{"formula": "CrFO", "sg": "Pca2_1, no. 29", "xc": "r2SCAN+U", "calculated smallest direct band-gap energy E_g,dir [eV]": 2.49}
{"formula": "As2S2Te", "sg": "Cm, no. 8", "xc": "r2SCAN+rVV10", "net magnetic moment μ [μB per atom]": 0.00}
{"formula": "NbRh2Zn", "sg": "Pmmn", "case": "no spin", "xc": "DFT-r2SCAN", "ΔH_f [eV/atom]": -0.55}
{"formula": "Na3In3Te2Se4", "sg": "R3m", "xc": "DFT-PBEsol", "volumetric elastic modulus [GPa]": 38, "shear modulus G [GPa]": 20, "modulus of elasticity [GPa]": 50}
{"formula": "BaCo2CsO6", "sg": "P4/nmm, no. 129", "xc": "DFT-r2SCAN", "volumetric mass density [g/cc]": 6.19, "signed distance to the hull of all other phases (positive above) [meV per atom]": 381, "cohesive energy per atom [eV/atom]": 4.21, "total density of states (TDOS) at E_F [per eV per atom]": 0.58}
{"formula": "Ba4CoO5", "sg": "P4/nmm, no. 129", "xc": "DFT-r2SCAN", "net magnetic moment μ [μB per atom]": 0.00}
{"formula": "CaO4V2", "sg": "P2_1/c, no. 14", "xc": "r2SCAN+U", "volume per atom [Å³ per atom]": 10.6, "observed": "CaO4V2 (Pnma): volume 10.54 Å³/atom (diffraction)"}
{"formula": "AlI7Te", "sg": "Pc, no. 7", "xc": "DFT-HSE06", "calculated band gap [eV]": 2.51}
{"formula": "carbon tetraiodide (CI4)", "sg": "I-42m, no. 121", "xc": "r2SCAN+D4", "calculated smallest direct band-gap energy E_g,dir [eV]": 1.10}
{"formula": "LBO (LiB3O5)", "sg": "Pna21", "xc": "r2SCAN+rVV10", "volume per atom [Å³ per atom]": 8.8, "observed": "volume 9.11 Å³/atom (198 K, diffraction)"}
{"formula": "HfPdZr", "sg": "P4/mbm, no. 127", "xc": "DFT-PBE", "net magnetic moment μ [μB per atom]": 0.00}
{"formula": "NaMnO2", "sg": "Cmmm", "xc": "DFT-r2SCAN", "net magnetic moment μ [μB per atom]": 0.00}